In the lab, Pd (Fm-3m) shows a volume of 14.71 Å³/atom (diffraction). face-centered cubic Pd was studied in optB88-vdW, where its volume equals 15.2 Å3/atom. Within LDA, monoclinic PtNiGeSi in P2_1, monoclinic (-1.5% uniaxial deformation along [100]) is found to have a volume of 13.6 Å3/atom. InGaSeTe in P-6m2 (at 1 GPa) was studied in MACE-MPA-0+D3(BJ) (machine-learned potential), where its volume equals 28.7 Å3/atom. Within PBEsol, tetragonal CsLaSn2O6 in I-42m, tetragonal is found to have a volume of 13.9 Å3/atom.